With HSE, we obtain for AgCr2F7 (space group Pnma) a theoretical direct gap E_g^dir of 4.23 eV. With HSE, we obtain for Zn2SeS (space group Pna21) a theoretical direct gap E_g^dir of 2.92 eV and a theoretical band gap including spin-orbit coupling of 2.83 eV. With r²SCAN, we obtain for CsTlTi2O5 (space group P21/c) a theoretical direct gap E_g^dir of 3.66 eV and a theoretical band gap including spin-orbit coupling of 3.62 eV. Experimentally, Nb2O5 (orthorhombic T-phase, Pbam) has a band gap of 3.42 eV (powder, UV-vis spectroscopy). Experimentally, Nb2O5 (phase not stated) has a band gap of 3.4 eV (n-type). With HSE, we obtain for R-Nb2O5 a theoretical direct gap E_g^dir of 4.43 eV and a theoretical band gap including spin-orbit coupling of 3.72 eV. Experiment gives In0.5Ga1.5O3 (alloy, monoclinic beta-Ga2O3 type (dominant), C2/m) a band gap of 4.55 eV (film). Calculations on InGa3O6 (space group P-1) with HSE yield a theoretical direct gap E_g^dir of 3.73 eV, a theoretical band gap including spin-orbit coupling of 3.71 eV, a ρ of 6.10 g cm⁻³ and a ΔE vs. competing phases of 20 meV per atom. Calculations on CaFe3Ti4O12 (space group Im-3) with HSE yield a theoretical direct gap E_g^dir of 2.21 eV, a ρ of 4.75 g cm⁻³ and a ΔE vs. competing phases of 33 meV per atom. Calculations on TeSe2 (space group C2) with HSE yield a theoretical direct gap E_g^dir of 1.25 eV and a theoretical band gap including spin-orbit coupling of 1.08 eV. Calculations on SbAs7S6 (space group Pm) with r²SCAN+D4 yield a theoretical direct gap E_g^dir of 2.35 eV. With HSE, we obtain for Tl2ZnSnS4 (space group I-42m) a theoretical direct gap E_g^dir of 1.36 eV. With HSE, we obtain for Al2TiO5 (space group C2/c) a theoretical direct gap E_g^dir of 4.40 eV. Calculations on AgGePH3Br3 (space group R3m) with HSE yield a theoretical direct gap E_g^dir of 2.26 eV and a ρ of 3.48 g cm⁻³. With HSE, we obtain for Bi2OSe2 (space group P4/nmm) a theoretical direct gap E_g^dir of 1.11 eV. With HSE, we obtain for NaAg3Ge4Si3S12 (space group R3c) a theoretical direct gap E_g^dir of 3.31 eV and a theoretical band gap including spin-orbit coupling of 3.24 eV. Calculations on Ga(NO2)3 (space group R-3c) with HSE yield a theoretical direct gap E_g^dir of 4.66 eV. With HSE, we obtain for Li3SbTe3 (space group P213) a theoretical direct gap E_g^dir of 1.83 eV and a theoretical band gap including spin-orbit coupling of 1.64 eV. Calculations on half-Heusler HfCoSb (space group F-43m) with HSE yield a theoretical direct gap E_g^dir of 2.53 eV and a theoretical band gap including spin-orbit coupling of 1.46 eV.